{"compound": "tetragonal LiBaAuSbAs", "space_group": "P4/nmm, tetragonal", "method": "DFT-r2SCAN", "phonon-limited resistivity at 300 K along the best direction [μΩ cm]": 29.27, "ratio of the highest to the lowest resistivity by direction": 28.19, "phonon-limited resistivity at 77 K by Ziman's formula in r2SCAN [μΩ cm]": 9.55, "rise of the phonon-limited resistivity with temperature at 300 K in r2SCAN [% per K]": 0.34, "Drude lifetime of the electrons at 300 K in r2SCAN [fs]": 7.1, "plasma energy in r2SCAN [eV]": 4.00}
{"compound": "tetragonal Ba4Sb4I3", "space_group": "I4/mmm, tetragonal", "method": "optB86b-vdW", "density [g/cm³]": 5.68, "energy above competing phases [meV/atom]": 57, "states at Fermi level [per eV per atom]": 0.33}
{"compound": "Rh2FeIn", "space_group": "Fm-3m", "system": "transition: Curie", "method": "PBE force theorem", "Curie-Weiss temperature by the force theorem [K]": 601, "magnon bandwidth by the force theorem [meV]": 87, "spin-wave stiffness by the force theorem [meV Å²]": 304}
{"compound": "tetragonal LiGaH4", "space_group": "I-42m, tetragonal", "method": "r²SCAN+rVV10", "shear modulus [GPa]": 10.9, "Young's modulus [GPa]": 27.5}
{"compound": "monoclinic Rb2LuScO4", "space_group": "P2/m, monoclinic", "system": "temperature: 300", "method": "Boltzmann equation in PET-MAD (on a structure that the potential relaxed and DFT didn't)", "free path beyond which half of the heat is carried at 300 K by the Boltzmann equation in a learned potential [nm]": 21.1}
{"compound": "CsAuSe2", "space_group": "C2/c", "method": "r²SCAN+rVV10", "density [g/cm³]": 6.12, "energy above competing phases [meV/atom]": 79, "cohesive energy [eV/atom]": 3.13}
{"compound": "orthorhombic GeOsS", "space_group": "Pmn21, orthorhombic", "method": "DFT-r2SCAN", "net moment [μB/atom]": 0.00}
{"compound": "tetragonal YbB2C2", "space_group": "P4/mbm, tetragonal", "method": "DFT-r2SCAN", "remark": "the magnetic order is undecided", "largest atomic moment [μB]": 0.32, "magnetisation [T]": 0.08, "size of the spin polarisation at Fermi level [%]": 91, "lead of parallel spins over the best other order [meV per magnetic atom]": 0.0}
{"compound": "B2 NiGa", "method": "DFT-r2SCAN", "width of the hyperbolic range of photon energy [eV]": 0.00, "chroma C*": 7, "lightness L*": 72, "redness a*": -7, "yellowness b*": -2, "least plasma energy over polarisations [eV]": 7.40}
{"compound": "tetragonal Cs2OsWO8", "space_group": "I-42m, tetragonal", "system": "gap: own, wavelength: 589, thickness: 500", "method": "r²SCAN with independent particles and r²SCAN's gap, where absorption reaches 1 per μm", "photon energy at which absorption reaches 1 per μm [eV]": 1.23}
{"compound": "orthorhombic BaMgF4", "space_group": "Cmc21, orthorhombic", "method": "DFT-HSE06", "computed band gap [eV]": 9.45, "measured": "optical gap 9.5 eV (absorption onset from transmission and excitation spectra)"}
{"compound": "hexagonal ThAuSi", "space_group": "P-6m2, hexagonal", "method": "DFT-PBEsol", "phonon-limited resistivity at 300 K [μΩ cm]": 91.7}
{"compound": "monoclinic Li2CoO2F", "space_group": "Cm, monoclinic", "method": "r²SCAN+U", "energy of formation [eV/atom]": -2.17}
{"compound": "orthorhombic LiNbN2", "space_group": "Pnma, orthorhombic", "method": "DFT-r2SCAN", "density [g/cm³]": 4.50, "energy above competing phases [meV/atom]": -47, "cohesive energy [eV/atom]": 5.54}
{"compound": "β-NbON", "method": "r²SCAN+rVV10", "net moment [μB/atom]": 0.00}
{"compound": "rhombohedral TlPb6S7", "space_group": "R-3, rhombohedral", "method": "anisotropic Eliashberg theory in r²SCAN", "superconducting temperature by anisotropic Eliashberg theory in r2SCAN [K]": 6.4}
{"compound": "Li3InBr6", "space_group": "C2/m", "method": "DFT-HSE06", "computed least direct gap [eV]": 3.92}
{"compound": "OsRhAs2", "space_group": "P21/m", "method": "anisotropic Eliashberg theory in r²SCAN", "superconducting temperature by anisotropic Eliashberg theory in r2SCAN [K]": 3.1}
{"compound": "monoclinic Cd5Te4Cl2", "space_group": "C2, monoclinic", "method": "r²SCAN+rVV10", "density-of-states mass of the electrons [mₑ]": 0.13, "electron mass in the lightest direction [mₑ]": 0.12, "electron mass in the heaviest direction [mₑ]": 0.16, "electrons' distance to the next band at their edge [eV]": 0.63, "density-of-states mass of the holes [mₑ]": 1.28, "hole mass in the lightest direction [mₑ]": 0.47}
{"compound": "orthorhombic Sr2SnO4", "space_group": "Cmce, orthorhombic", "method": "DFT-r2SCAN", "density-of-states mass of the electrons [mₑ]": 0.40, "electron mass in the lightest direction [mₑ]": 0.37, "electron mass in the heaviest direction [mₑ]": 0.51, "electrons' distance to the next band at their edge [eV]": 2.31, "density-of-states mass of the holes [mₑ]": 7.92, "hole mass in the lightest direction [mₑ]": 3.65}
{"compound": "TlLuTe2", "space_group": "R-3m", "method": "r²SCAN+rVV10", "energy of formation [eV/atom]": -1.16}
{"compound": "orthorhombic CdSiP2", "space_group": "Pna21, orthorhombic", "method": "an optimally tuned hybrid (PBE-based)", "tuned share of exact exchange at short range [%]": 23.9, "spread of the Wannier function that it's tuned on [Å²]": 3.06}
{"compound": "AlOI", "space_group": "Pmmn", "method": "r²SCAN+D4, averaged at 300 K", "mean hole mass [mₑ]": 0.61}
{"compound": "hexagonal NaAcS2", "space_group": "P63/mmc, hexagonal", "method": "DFT-r2SCAN", "density [g/cm³]": 4.60, "cohesive energy [eV/atom]": 4.69}